{"compound": "MgPb4SnSe6", "space_group": "P2/m", "method": "PET-OMAD-S (machine-learned potential)", "volume per atom [Å^3/atom]": 26.7}
{"compound": "(100) LaNi2SnSi surface", "space_group": "I4mm", "system": "4.3 Å thick", "method": "r2SCAN", "electron work function [eV]": 3.70}
{"compound": "(110) InTe surface", "space_group": "C2/m", "system": "16.6 Å thick", "observed": "bulk InTe (I4/mcm): band gap = 0.22 eV (polycrystal, optical absorption)", "method": "r2SCAN", "computed band gap [eV]": 0.33}
{"compound": "PtPdSi2", "space_group": "P21/m", "method": "PET-OMat-S (machine-learned potential)", "lowest Γ-point phonon frequency excluding acoustic modes (imaginary reported as negative) [cm⁻¹]": 45.11}
{"compound": "hexagonal VB2", "system": "phosphorus incorporated on the boron sublattice (P_B), 1 out of 16", "method": "r2SCAN", "N(E) within ~0.4 eV of E_F [states/eV per atom]": 0.430}
{"compound": "α-PbO2-type SnO2", "space_group": "Pbcn", "system": "(100) surface, 4.8 Å film", "observed": "SnO2 (P42/mnm): ionisation energy = 7.9 eV", "method": "PBEsol", "ionization energy [eV]": 7.66}
{"compound": "ordered Mg0.5Zn0.5O", "space_group": "R-3m", "observed": "Mg0.5Zn0.5O (alloy, P63mc): band gap = 4.5 eV (film)", "method": "HSE06@PBE", "computed lowest direct bandgap [eV]": 4.539}
{"compound": "Sc5Al2InN8", "space_group": "Cmm2", "method": "PET-MAD-S 1.6+D3(BJ) (machine-learned potential)", "volume per atom [Å^3/atom]": 10.6}
{"compound": "ordered Sn0.5Ge0.5O2", "space_group": "Cmmm", "system": "neutral oxygen monovacancy (V_O) (next to 2 Ge and 1 Sn), calculated in a cell of 24 atoms", "method": "LDA", "computed largest spacing between adjacent energy levels near the Fermi level [eV]": 1.480, "computed E_LUMO − E_HOMO [eV]": 1.480}
{"compound": "SnSiS2Se2", "system": "2D slab", "method": "PBE", "computed band gap [eV]": 0.18}
{"compound": "(11-20) SrAl2Si2 surface", "space_group": "P-3m1", "system": "10.4 Å thick", "method": "PBE+D3", "remark": "doubtful: the gap is so narrow that the bands may be crossed or inverted", "computed lowest direct bandgap [eV]": 0.452}
{"compound": "(010) ordered Sc0.5Al0.5N surface", "space_group": "Pna2_1", "system": "6.8 Å thick", "method": "r2SCAN", "electron affinity [eV]": 1.79}
{"compound": "ordered Sn0.2Si0.3Ge0.5", "space_group": "Cm", "system": "neutral germanium monovacancy (V_Ge) (site 4 of 5), supercell size: 30 atoms, reference: pure elements", "method": "PBE", "remark": "doubtful", "E_form [eV]": 2.20}
{"compound": "β-InSe", "space_group": "P6_3/mmc", "system": "2D slab, 3 layers thick", "observed": "bulk InSe (P63/mmc): band gap = 1.34 eV (single crystal, 17 K, optical absorption edge)", "method": "HSE06+D3(BJ)-ATM", "computed band gap [eV]": 1.57}
{"compound": "(11-20) Si2CGe surface", "space_group": "P3m1", "system": "3.4 Å thick", "method": "r2SCAN", "electron affinity [eV]": 4.21}
{"compound": "Ge2Si", "space_group": "C2/m", "system": "neutral silicon monovacancy (V_Si), +0.5% biaxial strain in the (001) plane (cubic {311}), 36-atom supercell", "method": "B3LYP", "remark": "doubtful", "net spin magnetic moment per cell [μB]": 2}
{"compound": "RbKPtCl6", "space_group": "F-43m", "method": "PBEsol", "ρ_calc [g/cm3]": 3.757, "mean nearest-neighbour (NN) spacing [angstrom]": 2.573, "unit cell dimension a [angstrom]": 9.800, "avg. distance from K to its 12 NNs [angstrom]": 3.467, "avg. distance from Rb to its 12 NNs [angstrom]": 3.467}
{"compound": "(0001) α-quartz SiO2 surface", "space_group": "P3_221", "system": "10.9 Å thick", "observed": "SiO2 (amorphous): electron affinity = 0.9 eV (298 K)", "method": "HSE06@PBE", "electron affinity [eV]": 4.07}
{"compound": "ScZnAlO4", "space_group": "R3m", "system": "(11-20) surface, 4.8 Å film", "method": "rigid-ion Morse (force field)", "surface energy [J m⁻²]": 1.76}
{"compound": "(0001) NbMo2 surface", "space_group": "P-3m1", "system": "5.6 Å thick", "method": "rVV10", "N(E) within ~0.2 eV of E_F [states/eV per atom]": 1.285}
{"compound": "(010) BaSrZn2O2S2 surface", "space_group": "Amm2", "system": "3.9 Å thick", "method": "HSEsol", "electron affinity [eV]": 1.98}
{"compound": "(11-20) Cs2TiCl3Br3 surface", "space_group": "R3m", "system": "7.4 Å thick", "method": "PBEsol", "surface energy [J m⁻²]": 0.09}
{"compound": "spinel ZnIn2O4", "method": "PBEsol", "ρ_calc [g/cm3]": 6.688, "mean nearest-neighbour (NN) spacing [angstrom]": 2.068, "unit cell dimension a [angstrom]": 8.934, "avg. distance from Zn to its 4 NNs [angstrom]": 2.022}
{"compound": "(0001) ordered W0.75Mo0.25 surface", "space_group": "R-3m", "system": "3.7 Å thick", "method": "PBE", "electron work function [eV]": 4.04}